DFT results

At the PBEsol+DMFT level, Fe3V in Pm-3m, no. 221 (-0.5% uniaxial strain parallel to [111]) shows a maximum dynamically screened moment of a d shell in the paramagnetic state of 1.002 Bohr magnetons, a highest instantaneous on-site magnetic moment of the d electrons of 2.065 Bohr magnetons and a quasiparticle mass renormalisation of 2.432.
According to r2SCAN, LaCo2B2 in I4/mmm (-2% biaxial strain in the (001) plane) has a ρ(300 K) of 21.1 μΩ cm. Experiment gives unstrained LaCo2B2 (I4/mmm) a resistivity of 70 μΩ cm (polycrystal, 300 K, DC four-probe).
At the PET-MAD-S 1.6 (machine-learned potential) level, BiNaSSe in R3m, no. 160 shows a C44 of 24.91 GPa, a Poisson's ratio from the Hill-averaged bulk and shear moduli of 0.241, a longitudinal sound velocity v_l (polycrystalline) of 3.584 km/s, a polycrystalline transverse sound velocity of 2.092 km/s and a θ_D from the mean sound velocity of 234.8 K.
At the HSE06 level, Zr2S in P-3m1, no. 164 shows a density of electronic states g(E) within roughly 0.2 eV on either side of the Fermi level of 0.271 states/eV per atom and a mean carrier speed at the Fermi energy of 5.151 10⁵ m/s.
According to HSE06, In2ScYN4 in I4/mmm, no. 139 (pressurized to 4 GPa) (remark: without LO-TO splitting) has a highest-frequency Γ mode without LO–TO splitting of 526 cm^-1.
According to PBEsol, Li6SrF8 in R-3, no. 148 (remark: without LO-TO splitting) has a highest-frequency Γ mode without LO–TO splitting of 542 cm^-1.
According to PBEsol, ZnLi2SiS4 in I-42m, no. 121 (remark: without LO-TO splitting) has a highest-frequency Γ mode without LO–TO splitting of 528 cm^-1.
According to HSE06, HgPb3S2Te2 in P3m1, no. 156 has a calculated E_g of 0.69 eV.
According to r2SCAN+rVV10, CdGe2I6 in C2/m, no. 12 (remark: without LO-TO splitting) has a highest-frequency Γ mode without LO–TO splitting of 169 cm^-1.
According to HISS, TiGaSi in Cmcm (at 9 GPa) has an atomic volume of 13.8 Å³/atom.
According to r2SCAN, GaSr5 in P4/mmm, no. 123 has a ρλ figure of merit for c-axis transport of 33.07 10⁻¹⁶ Ω m².
According to PBEsol, K3Rb3TeS2Se3 in R3, no. 146 has a lowest optical phonon frequency at Γ (imaginary shown as negative) of 29.52 cm^-1.
According to PET-MAD-S 1.6 (machine-learned potential), AlIn5NP5 in Cm, no. 8 has an enthalpy of formation of -0.33 eV atom⁻¹.
According to PBEsol, NiCoZrSi2 in I-4m2, no. 119 has a polycrystalline transverse sound velocity of 3.707 km/s and a θ_D from the mean sound velocity of 519.3 K.
At the PBEsol level, PdNiCa2 in Fm-3m, no. 225 shows an enthalpy of formation of -0.26 eV atom⁻¹.
According to PBEsol, Bi2TeO6 in Ccce has a ⟨ε_∞⟩ of 6.265 and a directionally averaged long-wavelength refractive index of 2.503.
At the HSE06+D3 level, Sc2Mg2S2Se3 in P-3m1, no. 164 (in the unit cell of Mg2Ga2S2Se3) (remark: without LO-TO splitting) shows a highest-frequency Γ mode without LO–TO splitting of 508 cm^-1.
According to r2SCAN, Bi2SiO5 in Cmc2_1, no. 36 (-2% uniaxial strain parallel to [100]) has an atomic volume of 13.8 Å³/atom.
According to PET-MAD-S 1.6 (machine-learned potential), In4Cs4PoTe3 in I4mm, no. 107 has a lowest optical phonon frequency at Γ (imaginary shown as negative) of -34.40 cm^-1.
According to PBEsol, CdB2O4 in Cccm, no. 66 (-0.8% uniaxial strain parallel to [100]) has a static dielectric constant κ of 11.2.
At the HSE06 level, Sn2NiSrSi in I4mm, no. 107 shows a C33 of 126.6 GPa, a C44 of 44.47 GPa, a Poisson's ratio from the Hill-averaged bulk and shear moduli of 0.254, a longitudinal sound velocity v_l (polycrystalline) of 4.575 km/s, a polycrystalline transverse sound velocity of 2.627 km/s and a θ_D from the mean sound velocity of 311.2 K.
According to PBEsol, white tin (Sn) (ε_biax = +1.2% in the (100) plane) has a λ_ep of 0.842 and an average distance an electron travels between collisions at 300 K of 8.539 nm. When unstrained Sn (I41/amd) is measured, the electron–phonon coupling constant is 0.72 (inversion of superconducting tunnelling spectra).
At the PBEsol level, K2ScSbTe3S in Pm shows a bulk elastic modulus of 32 GPa.
At the HSE06 level, Cd5S3SeTe in Imm2, no. 44 shows a calculated E_g of 1.34 eV.
At the r2SCAN+SOC level, AgPtTi in I4mm, no. 107 (in the unit cell of TiNiAg) shows a density of electronic states g(E) within roughly 0.2 eV on either side of the Fermi level of 0.430 states/eV per atom.
At the GLLB-SC level, Zn3CdSe4 in P-4m2, no. 115 (ε_biax = -1.5% in the (110) plane) shows a calculated E_g of 1.85 eV. When Zn3CdSe4 (alloy, F-43m) is measured, the band gap is 2.46 eV (film, 15 K, photoluminescence).
According to EAM (force field), Ti8Mo2CuNi in I4/mmm has a bulk elastic modulus of 130 GPa.
At the r2SCAN level, CsICl2 in P63/mmc shows a calculated direct band gap of 2.746 eV.
At the r2SCAN level, TaBa2ScO6 in Amm2, no. 38 (remark: without LO-TO splitting) shows a highest-frequency Γ mode without LO–TO splitting of 754 cm^-1.
At the r2SCAN+D3(BJ)-ATM level, GaScSe2O6F2 in Pm, no. 6 (remark: doubtful: it includes the strain energy of another functional's geometry) shows an enthalpy of formation of -2.00 eV atom⁻¹.
According to mBEEF, ZrHfB4 in Pmmm, no. 47 has an atomic volume of 9.9 Å³/atom.
At the r2SCAN-L level, CdZrMg in P4/nmm, no. 129 (remark: doubtful: it includes the strain energy of another functional's geometry) shows an enthalpy of formation of -0.09 eV atom⁻¹.